Li₂WO₆Te (space group P2₁/c) | revPBE+D3 | mean atomic volume: 12 A^3/atom [experimental value: volume = 12.21 Å³/atom (293 K, diffraction)]
ZnCr2Se4 (space group Fd-3m) | PBE+U | spin magnetic moment μ_S on the chromium atom: 3.11 Bohr magnetons [experimental value: ordered moment = 3.04 μB (for Cr, 1.5 K, powder neutron diffraction)]
GaY (space group Cmcm) | PBE+D3 | lattice parameter a: 4.287 Å | lattice parameter b: 10.798 Å | lattice constant c: 4.026 Å [experimental value: a = 4.302, b = 10.86, c = 4.073 Å (diffraction, on the paper's own axes)]
Nb₂Cs₃AsSe₁₁ (space group Cc) | r2SCAN | lattice parameter a: 15.470 Å | lattice parameter b: 14.119 Å | lattice constant c: 10.371 Å | angle β between lattice vectors a and c: 97.72 degrees
CdCs₂Ge₃S₈ (space group P2₁2₁2₁) | PBE | lattice parameter a: 7.574 Å | lattice parameter b: 13.643 Å | lattice constant c: 17.353 Å [experimental value: a = 7.419, b = 12.51, c = 17.084 Å (293 K, diffraction, on the paper's own axes)]
CsCl-type RhY | r2SCAN+D4 | spin magnetic moment μ_S on the rhodium atom: 0.00 Bohr magnetons
A15 GaCr₃ | r2SCAN+D4 | mean atomic volume: 14 A^3/atom [experimental value: volume = 12.58 Å³/atom (diffraction)]
gamma-CuI | r2SCAN+rVV10 | compression modulus: 47 GPa [experimental value: bulk modulus = 36.6 GPa (powder, high-pressure neutron diffraction)]
chalcopyrite SnCdAs₂ | AM05 | elastic stiffness coefficient c33: 72.5 GPa | elastic stiffness coefficient c44: 33.6 GPa | elastic stiffness coefficient c66: 33.2 GPa
Bi₂SrO₆ (space group P3̄1m) | optB88-vdW | calculated energy gap: 1.1 eV [experimental value: band gap = 1.93 eV (PbSb2O6 type)]
RhSi (space group P2₁/c) | PBE0 | lattice parameter a: 4.571 Å | lattice parameter b: 4.541 Å | lattice constant c: 5.521 Å | angle β between lattice vectors a and c: 115.50 degrees [experimental value: a = 4.589, b = 4.573, c = 5.524 Å (powder, on the paper's own axes)]
zinc-blende AlP (space group F4̄3m) | BLYP | highest zone-centre mode frequency (LO/TO splitting included): 472 cm-1 | ν_LO(Γ): 472 cm-1 [experimental value: zone-centre LO phonon = 61.98 meV (zincblende, 300 K)]
CoFe2O4 (space group Imma) | HSE06 | polycrystalline shear modulus G: 75.2 GPa | Young's modulus (isotropic average): 200 GPa | Poisson's ratio of a randomly oriented polycrystal: 0.329 [experimental value: CoFe2O4 (Fd-3m): Poisson's ratio = 0.307 (polycrystal, 95% dense, ultrasonic longitudinal and transverse speeds)]
chalcopyrite GaCuTe₂ | r2SCAN+rVV10 | elastic stiffness coefficient c33: 81.5 GPa | elastic stiffness coefficient c44: 38.0 GPa | elastic stiffness coefficient c66: 38.4 GPa
Heusler MnRu₂Ge | MS2 | formation energy from the elements: -0.4 eV atom⁻¹
1T-ZrS₂ | PBE+D3 | mean atomic volume: 22 A^3/atom
Ru3Sn7 (space group Im-3m) | r2SCAN+D4 | formation energy from the elements: -0.2 eV atom⁻¹
ZnGdCsTe₃ (space group Cmcm), structure relaxed with r2SCAN+rVV10 | mBJ | calculated energy gap: 1.1 eV [experimental value: band gap = 2.12 eV (orthorhombic, approximate)]
AlPrO₃ (space group R3̄c) | PBE0 | polycrystalline shear modulus G: 124 GPa | Young's modulus (isotropic average): 310 GPa | Poisson's ratio of a randomly oriented polycrystal: 0.248 | elastic stiffness coefficient c11: 371 GPa | elastic stiffness coefficient c12: 139 GPa | elastic stiffness coefficient c13: 99.2 GPa
MnGa4 (space group Im-3m) | revTPSS | spin magnetic moment μ_S on the manganese atom: 1.23 Bohr magnetons [experimental value: ordered moment = 0.8 μB (for Mn, at 1.5 K, by neutron powder diffraction, on a polycrystal)]
YbTe (space group Fm-3m) | r2SCAN+rVV10, at 300 K with vibrations | mean atomic volume: 31 A^3/atom [experimental value: volume = 32.31 Å³/atom (diffraction)]
ZnSeO₃ (space group Pbca) | r2SCAN | lattice parameter a: 6.223 Å | lattice parameter b: 11.992 Å | lattice constant c: 7.252 Å [experimental value: a = 6.225, b = 11.976, c = 7.188 Å (diffraction, on the paper's own axes)]
RhLa (space group Cmcm) | HSE06+D3 | mean atomic volume: 22 A^3/atom
SrNa₂GeS₄ (space group R3c) | revPBE+D3 | calculated energy gap: 2.7 eV [experimental value: optical gap = 3.8 eV (at an unstated temperature, from the absorption edge)]